Calculated properties

According to PBEsol, krutaite (CuSe₂) has a lattice constant a of 6.055 Å, a density of 6.627 g/cm³, a mean distance to the nearest neighbour of 2.418 Å and a shortest distance between two atoms of 2.359 Å. In the lab, it shows a = 6.123 Å.

At the r²SCAN level, substitutional Zn on the Tl site (Zn_Tl) in Tl₃SbTe₃ (space group R3m) (8.33% Zn) shows a lattice constant a of 11.11 Å, a lattice constant c of 7.366 Å, a mean distance from the doped site to its 12 nearest neighbours of 3.878 Å and a change in volume per atom of 0.326 %.

According to PBEsol, ordered Ta₀.₅Nb₀.₅C (space group Pmm2) has a lattice constant a of 2.859 Å, a lattice constant b of 3.026 Å and a lattice constant c of 5.242 Å.

According to rev-vdW-DF2, substitutional Sb on the Te site (Sb_Te) (next to 3 Mo) in NbMoTe₄ (space group P6̄m2) (under +2.4% of biaxial strain in the (0001) plane, 6.25% Sb) has a lattice constant a of 3.690 Å, a lattice constant c of 13.62 Å, a mean distance from the doped site to its 3 nearest neighbours of 2.772 Å and a change in volume per atom of -0.502 %.

At the PBEsol level, a (101̄0)-oriented film of NiCdSn₂ (about 7 Å thick (on the ordered crystal's own axes)) shows a lattice constant a of 4.210 Å, a lattice constant b of 5.383 Å, a mean distance to the nearest neighbour of 2.571 Å and a height between the outermost atoms of 5.770 Å.

At the PBE level, Ni substituting for Co (14-fold site) in Fe3Co2Pt (space group P2/m) (25% Ni) shows a lattice constant a of 6.342 Å, a lattice constant b of 2.739 Å, a lattice constant c of 8.616 Å, a mean distance from the doped site to its 14 nearest neighbours of 2.697 Å and a change in volume per atom of -0.689 %.

At the PBE+D3(BJ) level, substitutional Cl on the S site (Cl_S) in Janus SnSSe (space group P3m1) (1 in 9) shows a lattice constant a of 3.772 Å, a lattice constant c of 5.898 Å, a mean distance from the doped site to its 3 nearest neighbours of 2.805 Å and a change in volume per atom of 0.850 %.

At the PBEsol level, Bi substituting for Sn (site 1 of 2) in Si3GeSn2 (space group P3m1) (25% Bi) shows a lattice constant a of 4.136 Å, a lattice constant c of 10.46 Å, a mean distance from the doped site to its 4 nearest neighbours of 2.823 Å and a change in volume per atom of 3.400 %.

According to PBEsol, AgInCr₄Se₈ (space group F4̄3m) has a lattice constant a of 10.64 Å.

According to r²SCAN, WAl₁₂ (space group Im3̄) has a lattice constant a of 7.532 Å. Experiment gives it a = 7.58 Å (WAl12 type).

At the PBE level, In (space group Im3̄m) shows a lattice constant a of 3.812 Å.

According to PBE, Ga₂AlN₂P (space group I4̄m2) has a lattice constant a of 3.440 Å, a lattice constant c of 14.10 Å, a density of 4.486 g/cm³, a mean distance to the nearest neighbour of 2.037 Å and a mean distance from N to its 4 nearest neighbours of 1.996 Å.

At the rev-vdW-DF2 level, MnNi₂Cl₆ (space group C2/m) shows a lattice constant a of 11.63 Å, a lattice constant b of 3.511 Å, a lattice constant c of 9.920 Å, a density of 3.485 g/cm³, a mean distance to the nearest neighbour of 2.403 Å and a β of the conventional cell of 115.1 °.

According to PBE, substitutional Ta on the Ti site (Ta_Ti) (site 1 of 2) in Ba₂SrTi₃O₉ (space group Pmm2) (8.33% Ta) has a lattice constant a of 3.990 Å, a lattice constant b of 11.96 Å, a lattice constant c of 4.083 Å, a mean distance from the doped site to its 5 nearest neighbours of 1.980 Å and a change in volume per atom of -0.005 %.

According to PBE, TiTaAlC (space group P6₃mc) has a lattice constant a of 3.073 Å, a lattice constant c of 13.86 Å, a density of 7.847 g/cm³, a mean distance to the nearest neighbour of 2.318 Å and a shortest distance between two atoms of 2.113 Å.

According to PBEsol, KTaO₃ (space group Pm3̄m) has a lattice constant a of 3.990 Å. In the lab, it shows a = 3.989 Å (cubic perovskite).

According to r²SCAN, substitutional Cl on the S site (Cl_S) (site 8 of 8) in ZnS (space group P3m1) (4.17% Cl) has a lattice constant a of 3.826 Å, a lattice constant c of 25.06 Å, a mean distance from the doped site to its 4 nearest neighbours of 2.545 Å and a change in volume per atom of 1.587 %.

At the PBEsol level, substitutional P on the Si site (P_Si) in 2H-SiC (under -0.75% of biaxial strain in the (0001) plane, 1 in 18) shows a lattice constant a of 3.052 Å, a lattice constant c of 5.062 Å, a mean distance from the doped site to its 4 nearest neighbours of 1.819 Å and a change in volume per atom of -0.175 %.

At the PBE+D3(BJ) level, substitutional In on the Sn site (In_Sn) in TiSnS₂Se₂ (space group P3m1) (1 in 4) shows a lattice constant a of 3.604 Å, a lattice constant c of 11.48 Å, a mean distance from the doped site to its 6 nearest neighbours of 2.594 Å and a change in volume per atom of -2.153 %.

According to r²SCAN+rVV10, GeBi2Te4 (space group R-3m) has a lattice constant a of 4.334 Å and a lattice constant c of 42.08 Å. As measured, it has a = 4.318, c = 41.259 Å (trigonal, XRD).

According to PBE, substitutional Zn on the Si site (Zn_Si) (next to 6 Si, 2 Ta, 1 Ti and 3 W) in TiW₂TaSi₄ (space group Pmm2) (25% Zn) has a lattice constant a of 2.926 Å, a lattice constant b of 8.271 Å, a lattice constant c of 5.077 Å, a mean distance from the doped site to its 12 nearest neighbours of 2.834 Å and a change in volume per atom of 0.690 %.

According to r²SCAN, CrF3 (space group R-3c) has a lattice constant a of 4.917 Å and a lattice constant c of 13.27 Å. Measurements on it find a = 4.986, c = 13.214 Å (time-of-flight neutron powder diffraction).

At the PBE level, substitutional As on the S site (As_S) (site 5 of 5) in Mg₂Zn₄S₅Se (space group P3m1) (1 in 15) shows a lattice constant a of 3.935 Å, a lattice constant c of 19.61 Å, a mean distance from the doped site to its 4 nearest neighbours of 2.538 Å and a change in volume per atom of 1.102 %.

At the PBE level, substitutional S on the N site (S_N) (next to 4 Mo and 2 W) in ordered W₀.₅Mo₀.₅N (space group Pmm2) (6.25% S) shows a lattice constant a of 2.899 Å, a lattice constant b of 2.898 Å, a lattice constant c of 5.038 Å, a mean distance from the doped site to its 6 nearest neighbours of 2.346 Å and a change in volume per atom of 2.755 %.